DFT results

At the PET-OMAD-S (machine-learned potential) level, Nb2Ti2ZrHfN6 [P3m1, no. 156] (1/1 superlattice) shows an elastic tensor component C44 of 191.9 GPa, a ν (Hill average) of 0.282, a speed of sound (longitudinal, polycrystalline) of 7.363 km s⁻¹, a polycrystalline shear wave velocity of 4.059 km s⁻¹ and a Θ_D (elastic) of 615.6 K.
At the PET-OMat-S (machine-learned potential) level, CdPb3Se2S2 [R-3m, no. 166] (4/4 superlattice) shows a B_0 of 52 GPa.
According to LDA, a 2D form of GeBiSbS4 (remark: doubtful) has an electron affinity of 6.25 eV.
According to PBE, RhPd [Pmmn, no. 59] (2/2 superlattice) has a near-Fermi-level density of states (DOS, window half-width ≈ 0.4 eV) of 1.667 states/eV per atom, an intraband plasma frequency ω_p (isotropic average) of 5.540 eV and a mean ρ_0 × λ over crystal directions of 5.618 10⁻¹⁶ Ω m².
According to LDA, Ni2PtRuSi2Ge2 [Pm, no. 6] (1/1 superlattice) (remark: doubtful: the average over energy may be far from the value at the Fermi level itself, and can even change the other way) has a near-Fermi-level density of states (DOS, window half-width ≈ 0.4 eV) of 0.355 states/eV per atom.
At the r2SCAN+rVV10 level, Al shows a near-Fermi-level density of states (DOS, window half-width ≈ 0.4 eV) of 0.351 states/eV per atom, an intraband plasma frequency ω_p (isotropic average) of 12.35 eV and a mean ρ_0 × λ over crystal directions of 5.374 10⁻¹⁶ Ω m². Measurements on it find a plasma energy of 14.8 eV and a product of resistivity and mean free path of 7.6 10⁻¹⁶ Ω m² (single crystal, by Fuchs' model, residual resistivity against thickness).
According to LDA, Cu4Ag2PtNi [P4/mmm, no. 123] (2/2 superlattice) has a theoretical band gap of 0.00 eV.
At the PET-MAD-S 1.6 (machine-learned potential) level, Ti2SiGe [Pmmm, no. 47] shows an arithmetic mean of the Voigt and Reuss shear moduli of 32.94 GPa and a Young's modulus (Voigt–Reuss–Hill average) of 90.83 GPa.
According to r2SCAN, BiLiS2 [P4/mmm, no. 123] has a mean atomic volume of 21.5 Å3/atom.
According to LDA, a 2D form of GeBiSbSe4 (2L, θ = 180°, Se atop Bi) has a theoretical band gap of 0.00 eV.
According to PBE+D3(BJ), TiZrS4 [P-3m1, no. 164] has a formation energy of -1.52 eV/atom.
At the PBE+D3(BJ) level, HfSeS [P-3m1, no. 164] (2/2 superlattice) shows a B_0 of 39 GPa.
According to PBEsol, a 2D form of CoTe2 has a theoretical band gap of 0.00 eV.
According to PBE+D3(BJ), Al2SbAs [P-4m2, no. 115] (1/1 superlattice) has a polycrystalline shear wave velocity of 2.905 km s⁻¹ and a Θ_D (elastic) of 325.8 K.
According to HSE06, Ti2SSe2Te [Pm, no. 6] has a theoretical band gap of 0.46 eV.
According to r2SCAN+D3(BJ), a sheet of InGaTe2 has a formation energy of -0.35 eV/atom.
According to HSE06, a 2D form of MoTe2 (bilayer, parallel stacking, Te above a hollow site) has a theoretical lowest direct band-gap energy E_dir of 1.567 eV.
According to HSEsol, a 2D form of MgCl2 (bilayer, 0° twist, Cl over deeper-lying Cl) has a theoretical band gap of 7.18 eV.
According to PBEsol, NiPdGeSi [Pmm2, no. 25] has a formation energy of -0.41 eV/atom.
According to PBE+rVV10L, a 2D form of TaS2 (180°-twisted bilayer, S-on-S stacking) has a work function Φ of 5.96 eV.
At the PBE level, Ga2In2SbAs3 [R3m, no. 160] shows a lattice parameter a of 4.300 Å, a cell length c of 42.45 Å, a mass density of 5.243 g/cm³, a ⟨d_NN⟩ of 2.594 Å and an In–neighbour distance averaged over the 4 closest atoms of 2.702 Å.
At the LDA level, a 2D form of VSSe (parallel-stacked bilayer, Se on top of S) shows a near-Fermi-level density of states (DOS, window half-width ≈ 0.2 eV) of 0.846 states/eV per atom and a largest single-site spin moment (m_max) of 0.016 Bohr magnetons.
According to PBEsol, In6PNAs4 [Pmm2] (1 + 1 superlattice) has a P–neighbour distance averaged over the 4 closest atoms of 2.522 Å.
At the PBEsol level, Cd4TeSSe2 [P3m1, no. 156] (1/1 superlattice) shows a mean atomic volume of 28.8 Å3/atom.